{"formula": "CoSiV", "sg": "Pnma, no. 62", "case": "(010) in-plane biaxial strain of +2%", "xc": "r2SCAN", "atomic volume [Å3/atom]": 12, "observed": "unstrained CoSiV (Pnma): volume 12.23 Å³/atom (293 K, diffraction)"}
{"formula": "NbO8VY2", "sg": "I-4m2, no. 119", "case": "(110) in-plane biaxial strain of +0.5%", "xc": "HSE06", "atomic volume [Å3/atom]": 14}
{"formula": "AlAsIn4P4", "sg": "R3m, no. 160", "xc": "GFN1-xTB (tight binding)", "atomic volume [Å3/atom]": 26}
{"formula": "TiCuB", "sg": "Cmcm", "xc": "r²SCAN-L", "atomic volume [Å3/atom]": 11}
{"formula": "S3Sr", "sg": "Aea2, no. 41", "case": "(001) in-plane biaxial strain of -2.4%", "xc": "SevenNet-l3i5 (machine-learned potential)", "remark": "doubtful: it relaxed to a cell whose proportions differ from the given one's by over 8%", "atomic volume [Å3/atom]": 26}
{"formula": "Nb8Pt", "sg": "Fmmm, no. 69", "xc": "r²SCAN+SOC", "atomic volume [Å3/atom]": 18}
{"formula": "GaAl7P2As6", "sg": "Pm", "xc": "r2SCAN", "atomic volume [Å3/atom]": 22}
{"formula": "Ba2CoO6U", "sg": "Fm-3m, no. 225", "xc": "r2SCAN", "atomic volume [Å3/atom]": 15}
{"formula": "CoPt3Si4Y2", "sg": "P-4m2, no. 115", "xc": "PBEsol", "atomic volume [Å3/atom]": 16}
{"formula": "S3W", "sg": "Pbcn, no. 60", "xc": "r²SCAN+D3(BJ)", "atomic volume [Å3/atom]": 24}
{"formula": "AsHfSbTi", "sg": "P63mc, no. 186", "xc": "r2SCAN", "atomic volume [Å3/atom]": 21}
{"formula": "Zr3NbIn2C2", "sg": "P3m1", "xc": "r2SCAN", "atomic volume [Å3/atom]": 18}
{"formula": "AlHf2", "sg": "Cmcm, no. 63", "xc": "MACE-MPA-0 (machine-learned potential)", "atomic volume [Å3/atom]": 20}
{"formula": "As2La4SSe2", "sg": "C2/m, no. 12", "case": "uniaxial strain ε = +1% along [010]", "xc": "CHGNet 0.3.0 (machine-learned potential)", "atomic volume [Å3/atom]": 30}
{"formula": "cristobalite-type GeO2", "sg": "P41212, no. 92", "xc": "HSE06", "atomic volume [Å3/atom]": 16, "observed": "GeO2 (P42/mnm): volume 9.21 Å³/atom (diffraction)"}
{"formula": "Ag4Pd2Ti", "sg": "C2/m, no. 12", "xc": "r2SCAN", "atomic volume [Å3/atom]": 16}